With HISS, we obtain for Ba2PtHgN in P4/mmm a volume of 26 Å3/atom.
With DFT (PBEsol), we obtain for BaYCu2Sn2 in P-3m1 a volume of 25 Å3/atom.
Calculations on Ta2WVTe8 in P3m1 (+1.6% isotropic strain within the (0001) plane) with rev-vdW-DF2 yield a volume of 27 Å3/atom.
With r2SCAN+rVV10, we obtain for Ni5GaSe2 in I4/mmm (-1% biaxial strain in the (001) plane) a volume of 14 Å3/atom.
Calculations on SiC2N4 in Pn-3m (+2% isotropic strain within the (001) plane) with PBEsol+D3(BJ) yield a volume of 21 Å3/atom.
Calculations on Rb4ZnCdGeSn in Cm (ordering with Cm symmetry, 67% of pairs unlike) with PET-OMat-S (machine-learned potential) yield a volume of 40 Å3/atom.
Calculations on BeAg2SnTe4 in Fmm2 with MACE-MPA-0 (machine-learned potential) yield a volume of 31 Å3/atom.
Calculations on Ti2WMoC4 in C2/m with r2SCAN meta-GGA yield a volume of 10 Å3/atom.
With r2SCAN meta-GGA, we obtain for Sc4RhCo2Zn in R-3m (remark: doubtful: a missing or small moment may come from starting with too little spin, or none) a volume of 16 Å3/atom.
With AM05, we obtain for HfCr3Al2C2 in P3m1 a volume of 12 Å3/atom.
Calculations on Cu3Au-type ZrIr3 (at 2 gigapascals) with HISS+SOC yield a volume of 15 Å3/atom. In experiments on ZrIr3 (Pm-3m) at ambient pressure, the volume is 15.33 Å³/atom (diffraction).
With HSE06 hybrid DFT, we obtain for Ni5InP in P4/mmm a volume of 12 Å3/atom.